Computed values

1. Zn18Al11 (Cm): r²SCAN states at the Fermi level per eV per atom of its element (Zn 3d) 0.010, states at the Fermi level per eV per atom of its element (Al 3p) 0.29
2. Cs2NaNiBr6 (P-3m1): r²SCAN+U+rVV10 plasma frequency 1.09 eV, rms Fermi velocity 2.53 ×10⁵ m/s, resistivity times mean free path 108 ×10⁻¹⁶ Ω m², lowest plasma frequency 0.10 eV, highest plasma frequency 1.33 eV, resistivity times mean free path along best axis 72.6 ×10⁻¹⁶ Ω m²
3. Tl2InPaS4 (P2/m): r²SCAN+rVV10 electrons per atom (filled shells, Tl 6s) 1.9, band centre from the valence band top (filled shells, Tl 6s) -5.40 eV, electrons per atom (filled shells, Tl 6p) 0.9, electrons per atom (filled shells, In 5s) 1.8, band centre from the valence band top (filled shells, In 5s) -2.96 eV, electrons per atom (filled shells, In 5p) 1.1
4. EuOBr (P4/nmm): r²SCAN+rVV10 states at the Fermi level per eV per atom of its element (Eu 5d) 0.016, states at the Fermi level per eV per atom of its element (Eu 4f) 0.58, states at the Fermi level per eV per atom of its element (O 2p) 0.10, states at the Fermi level per eV per atom of its element (Br 4p) 0.048
5. Na2CuInF8 (P-1): r²SCAN quadrupole coupling size (Cu) 136 MHz, highest NQR line (Cu) 67.9 MHz, field gradient Vzz (In) 23.7 ×10²¹ V/m², field gradient's asymmetry (In) 0.25, quadrupole coupling size (In) 442 MHz, highest NQR line (In) 73.3 MHz
6. LaYB12 (P4/mmm): r²SCAN bulk modulus 180 GPa
7. BaPbGa4O8 (Imm2): r²SCAN shifted to the HSE06 gap refractive index at 589 nm (along a) 1.91, refractive index at 589 nm (along b) 1.94, refractive index at 589 nm (along c) 1.93
8. AlZr4N2S (P-6m2): r²SCAN (remark: metallic, and in good metals electrons carry most of the heat) bulk over shear modulus 1.69, longitudinal sound speed 6.98 km/s, transverse sound speed 4.01 km/s, mean sound speed 4.46 km/s, Debye temperature 530 K, minimum lattice thermal conductivity 1.3 W/(m K)
9. RbMn5S8 (P1): HSE06 calculated least direct gap 1.06 eV
10. K2CaNpSe4 (P2/m): r²SCAN+rVV10 effective density of valence states at 300 K 3.7e+19 per cm³, distance to the next valence band of its spin 0.05 eV, distance to the valence top of the other spin 0.33 eV
11. Ti2VGaC (P4/mmm): r²SCAN electrons per atom (filled shells, Ga 4p) 2.7, band centre from the Fermi level (filled shells, Ga 4p) -2.64 eV, electrons per atom (filled shells, C 2p) 3.4, band centre from the Fermi level (filled shells, C 2p) -4.09 eV
12. C7H11NO3S (Cc): HSE06 calculated least direct gap 6.88 eV, calculated band gap with spin-orbit coupling 6.78 eV
13. Pb2SeS (R-3m): r²SCAN+rVV10 band centre from the valence band top (filled shells, S 3p) -2.74 eV
14. MgTi2Co2Ir2Al (P-4m2): r²SCAN resistivity times mean free path along worst axis 19.7 ×10⁻¹⁶ Ω m²
15. CaRh3Sn2 (P6mm): r²SCAN states at Fermi level with spin-orbit coupling 0.46 per eV per atom
16. HfPt4Al3 (R-3m): r²SCAN states at the Fermi level 0.31 per eV per atom
17. SrAg12 (I4/mmm): r²SCAN permittivity at 633 nm (ε1) -17, permittivity at 633 nm (ε2) 4.8
18. MnNp2Cl8 (C2/m): r²SCAN+U+rVV10 mean Bader charge (Mn) 1.46 e, mean Bader charge (Np) 2.08 e, mean Bader charge (Cl) -0.70 e
19. RbNaSr2Br6 (R3): r²SCAN+rVV10 shifted to the HSE06 gap refractive index at long wavelengths 1.67, electronic permittivity 2.79, refractive index at 589 nm 1.70, birefringence at long wavelengths 0.007, birefringence at 589 nm 0.007, Abbe number 36
20. YSc5Ga3 (P6_3/mcm): r²SCAN site moments (Y) 0.25 μB, site moments (Ga) -0.05 μB
21. Sc3Ag2In4 (C2/m): r²SCAN mean Bader charge (Sc) 1.39 e, mean Bader charge (Ag) -0.89 e, mean Bader charge (In) -0.60 e
22. Ag(NH3)CN (Pbcm): r²SCAN+rVV10 elastic constant (C44) 4.5 GPa, elastic constant (C55) 11.7 GPa, elastic constant (C66) 4.2 GPa
23. C11H12Cl2 (P-1): r²SCAN+rVV10 mean Bader basin volume (C) 9.9 Å³, mean Bader basin volume (H) 6.5 Å³, mean Bader basin volume (Cl) 28.4 Å³
24. V4CrGa (C2/m): r²SCAN largest spin moment within a sphere 1.97 μB
25. K3YSb2Se6 (C2/m): r²SCAN+rVV10 electrons per atom (filled shells, K 3p) 6.0, band centre from the valence band top (filled shells, K 3p) -13.71 eV, electrons per atom (filled shells, Y 4d) 1.7, electrons per atom (filled shells, Sb 5s) 2.0, band centre from the valence band top (filled shells, Sb 5s) -7.86 eV, electrons per atom (filled shells, Sb 5p) 2.3
26. C28H28N4O2S2 (P-1): r²SCAN+rVV10 hole mass (at 14° from the normal to the bc plane) 6.3 m_e, hole mass (at 16° from [011]) 15 m_e
27. NaIF6 (R-3): HSE06 calculated least direct gap 5.48 eV, calculated band gap with spin-orbit coupling 4.99 eV, calculated least direct gap with spin-orbit coupling 5.03 eV
28. Sr2MnGe2O7 melilite: HSE06 sizes of the largest moments within atomic spheres (Mn) 4.05 μB; vs measured: ordered moment 3.99 μB (for Mn, 2.5 K, neutron powder diffraction)
29. Ba3Pt3Zn (C2/m): r²SCAN volume 27.3 Å³ per atom
30. Mg2IrAg (Fm-3m): r²SCAN mean Bader charge (Mg) 1.60 e, mean Bader charge (Ir) -2.31 e, mean Bader charge (Ag) -0.88 e
31. Rb2PbThSe4 (P2/m): r²SCAN+rVV10 formation energy -1.54 eV per atom
32. Ru3ZnAl4 (P4/mmm), 99Ru Mössbauer spectrum: r²SCAN mean isomer shift against Ru metal -0.39 mm/s